| Formula | Space group | Case | Theory | V/N [Å³ per atom] | observed |
|---|---|---|---|---|---|
| HgLi5 | P-6m2 | - | PET-OMAD-S (machine-learned potential) | 20 | - |
| MnS2 | Pa-3 | - | MACE-MPA-0 (machine-learned potential) | 14 | - |
| ordered Ge0.375Si0.625 | Amm2 | - | DFT-LDA | 20 | - |
| Sc3In3GaN7 | R3m | +2.25% biaxial strain in the (0001) plane | PET-OMAD-S (machine-learned potential) | 12 | - |
| BaSr2Sn3O9 | P4/mmm | +1.6% uniaxial strain along [110] | GGA-PBEsol | 14 | - |
| AgGaSeTe | Cc | +2.4% biaxial strain in the (001) plane | MACE-MPA-0 (machine-learned potential) | 29 | - |
| ordered Sn0.5Ge0.5O2 | P21/c | -1% biaxial strain in the (001) plane | vdW-DF2 | 12 | - |
| MgAl | Imma | - | MACE-MPA-0 (machine-learned potential) | 19 | - |
| MgO | Pm-3n | - | SevenNet-l3i5 (machine-learned potential) | 15 | MgO (Fm-3m): volume 9.34 Å³/atom (diffraction) |
| Sn2ZnO3 | C2/m | +3% biaxial strain in the (001) plane | GGA-PBEsol | 17 | - |
| Fe2Co3Pt3 | P4mm | +1% uniaxial strain along [100] | EAM (force field) | 12 | - |
| SiPb | Fm-3m | - | revPBE | 26 | - |
| ordered BaHf0.5Zr0.5Te3 | P-3m1 | at 1 GPa | PET-OMat-S (machine-learned potential) | 34 | - |
| CdMgSSe | P3m1 | +1.5% biaxial strain in the (11-20) plane | GGA-PBEsol | 26 | - |
| ZnSnO2 | P4mm | at 2 GPa | DFT-LDA | 15 | - |
| In2NAs | R3m | +0.8% biaxial strain in the (0001) plane | MACE-MPA-0 (machine-learned potential) | 23 | - |
| Fe4Co3Ni | Cmmm | - | GGA-PBEsol | 11 | - |
| LaCo3B4O12 | R32 | - | LDA+U | 9 | - |
| Cs2SnBrClI4 | I4mm | - | PET-MAD-S 1.6 (machine-learned potential) | 42 | - |
| GeSn2N4 | Pm | - | PET-OMat-S (machine-learned potential) | 15 | - |
| ordered Sb2S1.5Te1.5 | Immm | - | GGA-PBE | 28 | - |
| CoSn2As2O10 | P21/c | - | PBE+U | 14 | - |
| rocksalt PbSe | Fm-3m | - | r2SCAN meta-GGA | 29 | volume 28.67 Å³/atom (298 K, diffraction) |
| CsCl-type MnRh | - | -1% biaxial strain in the (001) plane | GGA-PBEsol | 13 | unstrained MnRh (Pm-3m): volume 14.20 Å³/atom (diffraction) |
| beta-Li2TiO3 | - | +2% biaxial strain in the (100) plane | PET-MAD-S 1.6 (machine-learned potential) | 9 | unstrained Li2TiO3 (C2/c): volume 8.86 Å³/atom (diffraction) |
| CSi7 | R3 | +0.8% biaxial strain in the (0001) plane | GGA-PBE | 16 | - |
| α-quartz SiO2 | P3121 | - | MACE-MPA-0 (machine-learned potential) | 13 | volume 12.58 Å³/atom (298 K, diffraction) |
| Li2CoAlF7 | Imma | - | PBE+U | 12 | - |
| Na4ZrCO6 | C2 | -1.5% biaxial strain in the (010) plane | PET-OMat-S (machine-learned potential) | 15 | - |
| ordered Hf0.8Zr0.2N | I4/mmm | +1% biaxial strain in the (001) plane | r2SCAN meta-GGA | 12 | - |
| ordered In0.5Al0.5Sc2Sb3 | Cm | - | PET-OMAD-S (machine-learned potential) | 34 | - |
| Sc10FeSnGe6 | P-31m | - | GGA-PBE | 20 | - |